## V3TlK2F12 [#166]
PBE+U results
atomic volume: 17.3 A^3/atom

## AuNaCs2Cl6 [#139], +1.2% biaxial strain parallel to (110)
MACE-MPA-0+D3(BJ) (machine-learned potential) results
atomic volume: 30.8 A^3/atom

## Al2GaP3 [#21], -3% biaxial strain parallel to (010)
LDA results
theoretical lowest direct bandgap: 1.223 eV

## VTaO4 [#65], +1.6% biaxial strain parallel to (001)
LDA results
remark: doubtful: it includes the strain energy of another functional's geometry
elastic strain energy: 23.21 meV/atom

## V4TaSc [#216]
PET-OMat-S (machine-learned potential) results
remark: without LO-TO splitting
highest Γ-point phonon frequency: 275 cm-1

## Al2Mo [#141], at 2 GPa
PW91 results
remark: doubtful: the average over energy may be far from the value at the Fermi level itself, and can even change the other way
density of states N(E) averaged over approximately EF ± 0.4 eV: 0.775 states/eV per atom

## Zn6CdSe3Te4 [#160]
PET-MAD-S 1.6 (machine-learned potential) results
atomic volume: 26.8 A^3/atom

## SrSe2 [I4/mcm]
PBEsol results
elastic stiffness c33: 76.31 GPa
elastic stiffness c44: 26.45 GPa
isotropic Poisson ratio (VRH): 0.263
polycrystalline P-wave velocity: 4.004 km/s
vt (polycrystal): 2.270 km/s
θD from the mean sound velocity: 251.3 K

## HfO2 (hafnium dioxide) [#164]
PBE+D3(BJ) results
Voigt–Reuss–Hill shear modulus: 41.34 GPa
Hill Young's modulus EH: 103.4 GPa
elastic stiffness c11: 369.5 GPa
elastic stiffness c12: 82.67 GPa
elastic stiffness c13: 8.16 GPa
lab value: HfO2 (P21/c): shear modulus = 109.2 GPa (powder, sonic resonance at room temperature); HfO2 (phase not stated): Young's modulus = 220 GPa

## MoNaSO [#160]
PBEsol results
ΔEf: -1.19 eV per atom

## Ag3Se2 [#113]
r²SCAN results
ρ_calc: 6.942 g/cc
average nearest-neighbour interatomic distance: 2.638 Å
cell parameter a: 6.975 Å
c-axis length: 4.735 Å
average distance from the Ag site to its first coordination shell: 2.804 Å

## NiFeCa2O6 [#123]
BLYP results
net magnetic moment μ: 0.37 μB per atom

## Sr2ZrTiO6 [Fm-3m], -2% biaxial strain in the (111) plane
PBEsol results
CBM effective mass: 0.55 m₀

## GaLuO3 [#12]
PBE results
ΔEf: -2.78 eV per atom

## Hf2SnPb3O9 [#123]
PBEsol results
ρ_calc: 9.941 g/cc
average nearest-neighbour interatomic distance: 2.212 Å
cell parameter a: 4.113 Å
c-axis length: 12.26 Å
mean distance between the hafnium site and the 6 closest atoms: 2.057 Å

## Cd2SeSO6 [#6], in the Pb2SeSO6 lattice
PBEsol results
average nearest-neighbour interatomic distance: 1.775 Å
mean distance between the cadmium site and the 9 closest atoms: 2.747 Å

## CrB-type calcium monosilicide, uniaxially strained by -3% along [010]
PBE results
cell parameter a: 4.582 Å
b-axis lattice constant: 10.44 Å
c-axis length: 3.924 Å
ρ_calc: 2.412 g/cc
average nearest-neighbour interatomic distance: 2.745 Å
minimum first-shell distance around Ca: 3.042 Å
lab value: CaSi (Cmcm): a = 4.59, b = 10.795, c = 3.91 Å (diffraction, on the paper's own axes); unstrained CaSi (Cmcm): density = 2.39 g/cm³

## Ni3Pd2PtFe2 [#25], in the Fe2CoPd2Ni3 lattice
PBE results
density of states N(E) averaged over approximately EF ± 0.2 eV: 0.817 states/eV per atom
degree of spin polarisation around EF: -63.13 %
largest atomic spin magnetic moment: 3.081 μB

## CuCo [#65], at 5 GPa
PBEsol results
density of states N(E) averaged over approximately EF ± 0.2 eV: 0.969 states/eV per atom
mean magnitude of the group velocity on the Fermi surface: 3.336 10⁵ m/s
degree of spin polarisation around EF: -66.59 %
largest atomic spin magnetic moment: 1.665 μB

## In3P2As [P3m1]
PBE results
atomic volume: 27.5 A^3/atom

## Bi2LaO4Cl [#123], +0.75% shear, axes [110] and [001]
PBE0@PBE results
theoretical bandgap: 2.93 eV
lab value: unstrained Bi2LaO4Cl (P21/c): band gap = 2.79 eV (powder, optical absorption edge)

## Mo2S3Te [#156], -4.5% biaxial strain parallel to (0001)
PBE+D3(BJ) results
elastic strain energy: 66.78 meV/atom
average in-plane normal stress (+ tensile, − compressive): -13.55 GPa

## CoO2 (cobalt(IV) oxide), two-dimensional crystal, uniaxial strain of +3.2% in the sheet plane, transverse to the shortest primitive vector, no Poisson relaxation
r²SCAN results
net magnetic moment μ: 0.33 μB per atom

## Mo3W2TaN6 [#156]
WC results
remark: doubtful: it includes the strain energy of another functional's geometry
ΔEf: -0.36 eV per atom